First-principles data

Within MACE-MPA-0 (machine-learned potential), Mg2 O4 S2 Sn1 Zr1 [I4/m, no. 87] is found to have a lowest Γ-point phonon frequency excluding acoustic modes (imaginary reported as negative) of -253.8 1/cm.
C1 Si1 Sn2 [P-4m2, no. 115] was studied in LDA, where its formation energy equals 0.67 eV atom⁻¹.
Within PBE, Al1 In1 Mg1 O4 [R3m, no. 160] (+2% uniaxial strain along [1-100], other dimensions held) (remark: doubtful) is found to have a directional harmonic mean hole mass ⟨1/m_h*⟩⁻¹ of 2.772 mₑ.
L12 LaPb3 [Pm-3m, no. 221] was studied in PBEsol, where its lowest Γ-point phonon frequency excluding acoustic modes (imaginary reported as negative) equals 58.90 1/cm.
Hg3S2Te [P3m1] (on the lattice of Cd3S2Te) was studied in PET-OMat-S (machine-learned potential), where its isotropic shear modulus μ (Hill approximation) equals 11.55 GPa, its Young's modulus E in the Hill approximation equals 32.04 GPa, its single-crystal elastic constant C11 equals 66.96 GPa, its single-crystal elastic constant C12 equals 35.83 GPa, its single-crystal elastic constant C13 equals 35.05 GPa and its single-crystal elastic constant C33 equals 79.60 GPa.
As measured, TlI (Cmcm) has a volume of 38.86 Å³/atom (diffraction). Within r²SCAN, yellow TlI is found to have a mean atomic volume of 40.2 A^3/atom.
In4 N8 Sc3 Y1 [P3m1, no. 156] was studied in PET-OMat-S (machine-learned potential), where its formation energy equals -0.82 eV atom⁻¹.
Hf2CN [C2/m] (C2/m order) was studied in optB88-vdW, where its N(E) within ~0.4 eV of E_F equals 0.300 states/eV per atom.
C1 Hf3 N2 [P21/m, no. 11] (+1% biaxial strain in the (001) plane) was studied in r²SCAN, where its lattice parameter a equals 5.639 Å, its lattice constant b equals 3.253 Å, its c-axis lattice parameter equals 7.833 Å, its crystallographic density D_x equals 13.30 g cm⁻³, its mean NN distance equals 2.262 Å and its shortest center-to-vertex distance in the C coordination polyhedron equals 2.245 Å.
Within PW91, Sn1 V3 [P63/mmc, no. 194] (on the lattice of Ti3Sn) is found to have a N(E) within ~0.2 eV of E_F of 1.430 states/eV per atom.
Within optB88-vdW, Mg1 Os2 Sc1 Y4 [R-3m, no. 166] (remark: doubtful: it includes the strain energy of another functional's geometry) is found to have a formation energy of -0.14 eV atom⁻¹.
MnGeO3 [R3c] (-2.4% biaxial strain in the (0001) plane) was studied in MACE-MPA-0 (machine-learned potential), where its elastic strain energy equals 15.08 meV/atom and its average in-plane stress (tensile positive) equals -9.566 GPa.
Within PBE, rutile NbO2 (at 6 GPa) is found to have a N(E) within ~0.2 eV of E_F of 0.517 states/eV per atom.
A 2D slab of S4 Sn1 V1 (+2% biaxial strain in its plane) was studied in PBEsol, where its mean NN distance equals 2.407 Å, its out-of-plane distance between the outermost atoms equals 2.798 Å, its shortest center-to-vertex distance in the V coordination polyhedron equals 2.362 Å and its maximum first-shell V–neighbour separation r_max equals 2.394 Å.
In the lab, unstrained NaOH (P21/m) shows a volume of 10.98 Å³/atom (diffraction). Within PBEsol, NaOH [Pbcm] (+1.5% biaxial strain in the (010) plane) is found to have a mean atomic volume of 9.7 A^3/atom.
Within LAK, NiAs-type NiSb (+2% uniaxial strain along [0001]) is found to have a N(E) within ~0.2 eV of E_F of 0.450 states/eV per atom, a mean magnitude of the group velocity on the Fermi surface of 6.634 10⁵ m/s, an elastic strain energy of 3.323 meV/atom and a σ (uniaxial, tension positive) of 2.796 GPa.
Within MACE-MPA-0 (machine-learned potential), ReMn5Pt2 [Amm2] (-2.4% uniaxial strain along [001]) is found to have an elastic strain energy of 5.118 meV/atom and a σ (uniaxial, tension positive) of -5.045 GPa.
Al1 As2 Ga2 Sb1 [Imm2, no. 44] was studied in PET-MAD-S 1.6 (machine-learned potential) (remark: without LO-TO splitting), where its top zone-centre optical mode equals 355 1/cm.
Within optB88-vdW, B6 N5 P1 [R32, no. 155] (at 4 GPa) is found to have an electron effective mass of 0.69 mₑ.
Within r²SCAN, Ag1 Pd2 Sn2 [P3m1, no. 156] is found to have a formation energy of -0.36 eV atom⁻¹.
Within rigid-ion Morse (force field), layered alpha-LiAlO2 (+1% uniaxial strain along [0001]) (remark: without LO-TO splitting) is found to have a top zone-centre optical mode of 842 1/cm.
Within GFN1-xTB (tight binding), a 2D slab of ordered W0.5Mo0.5Se2 (remark: without LO-TO splitting) is found to have a top zone-centre optical mode of 308 1/cm.
B5 Ga1 N4 Sb2 [Amm2, no. 38] was studied in LDA (remark: doubtful: it includes the strain energy of another functional's geometry), where its formation energy equals -0.03 eV atom⁻¹.
Al1 B7 N8 [Imm2, no. 44] was studied in LAK (remark: doubtful), where its electron effective mass equals 0.78 mₑ.
Within PBE, B12 Fe5 Y8 [Imm2, no. 44] is found to have a mean atomic volume of 13.8 A^3/atom.
ordered Sn0.5Ge0.5 [R-3m, no. 166] (+1% biaxial strain in the (0001) plane) was studied in GFN1-xTB (tight binding), where its elastic strain energy equals 1.570 meV/atom and its average in-plane stress (tensile positive) equals 0.773 GPa.
GeSi2 [P-3m1] (-1.2% biaxial strain in the (0001) plane) was studied in PBEsol, where its out-of-plane strain normal to (0001) equals 0.537 %.
Within PBE, HfZrTa2O8 [C222] is found to have a formation energy of -2.96 eV atom⁻¹.
YTiAl2O6 [I-42m] (on the lattice of YLuAl2O6) was studied in r²SCAN, where its magnetization M equals 0.10 μB per atom.
Within optB88-vdW, a sheet of Ga6TeSe2S3 (+1.6% uniaxial strain along a shortest lattice vector) (remark: doubtful) is found to have an ionization energy of 5.99 eV.
Within PBEsol, ordered Ge0.25Si0.75O2 [C2/m, no. 12] (+2% biaxial strain in the (100) plane) is found to have a maximum first-shell O–neighbour separation r_max of 1.906 Å and an out-of-plane strain normal to (100) of -1.823 %.
Al2 In1 O6 Sc1 [R3, no. 146] was studied in MACE-MPA-0 (machine-learned potential) (remark: without LO-TO splitting), where its top zone-centre optical mode equals 663 1/cm.